Computed values

When monoclinic AlGaO3 is calculated with PBE, the theoretical band-gap energy is 3.4 eV. Experimentally, AlGaO3 (alloy, R-3c) has a band gap of 6.45 eV (film, XPS energy-loss onset). We ran WC on a sheet of H3OF and found that its ionization potential is 8.2 eV. When a sheet of aluminium monoselenide (AlSe) (uniaxial Δa/a_0 = +1.5%, with a the shortest lattice vector) is calculated with WC, the theoretical minimum direct band gap is 2.306 eV. When Fe3ScO6 in R3, rhombohedral is calculated with PBE, the magnetization M is 0.5 Bohr magnetons per atom.